PdRhIn2 in P4/mmm by PET-OMat-S (machine-learned potential) -> bulk modulus 126 GPa
Mg4ScAg3 in Im-3m by DFT-r2SCAN -> formation energy -0.06 eV atom⁻¹
B2S3 in Cmc21, +0.5% uniaxial strain along [100] by DFT-HSE06 -> calculated Eg 3.06 eV [experiment: unstrained B2S3 (phase not stated): band gap = 3.7 eV]
Mo-Mn-Co-Pd compound Mo6Mn4CoPd in I4/mmm by DFT-r2SCAN -> ρ 9.851 g/cc, average nearest-neighbor distance 2.570 angstrom, lattice parameter a 4.000 angstrom, length of lattice vector c 20.25 angstrom, average distance from the Mo site to the atoms in its nearest-neighbour shell 2.702 angstrom
TlInCl2F4 in C2/m by DFT-PBEsol (remark: doubtful) -> average high-frequency dielectric constant 3.421, n∞ (orientational average) 1.850
chalcopyrite silver aluminum sulfide, -1.2% biaxial strain in the (110) plane by PET-OMat-S (machine-learned potential) -> volume 21.4 Å3/atom [experiment: unstrained AgAlS2 (I-42d): volume = 20.80 Å³/atom (diffraction)]
GeSi3 in P3m1 by DFT-PBEsol -> calculated direct gap Eg,dir 0.623 eV
Rb4TeSeS4 in Cm by DFT-PBEsol (remark: without LO-TO splitting) -> highest Γ-point phonon frequency 345 cm-1
chalcopyrite magnesium germanium phosphide by DFT-PBEsol -> calculated Eg 1.29 eV [experiment: MgGeP2 (sphalerite, F-43m): band gap = 2.0 eV]
barium zincate (BaZnO2) in R-3m, at 3 GPa by DFT-PBEsol (remark: doubtful) -> isotropic average of the lattice thermal conductivity tensor at 300 K 5.610 W/m·K, κL perpendicular to c at 300 K 4.763 W/m·K, lattice contribution to the c-axis thermal conductivity at 300 K 7.304 W/m·K, mean phonon thermal conductivity κph at 300 K, excluding phonon-isotope scattering 5.653 W/m·K
copper tin gallium phosphide Cu2SnGaP4 in I-4 by PBEsol+DMFT -> long-time d-shell moment in the paramagnet (maximum over sites) 0.015 Bohr magnetons, instantaneous d-shell moment (maximum over sites) 0.483 Bohr magnetons, quasi-particle mass in units of the bare band mass 1.006
ZrTi5Zn2In4 in I4mm by DFT-PBEsol -> bulk modulus 112 GPa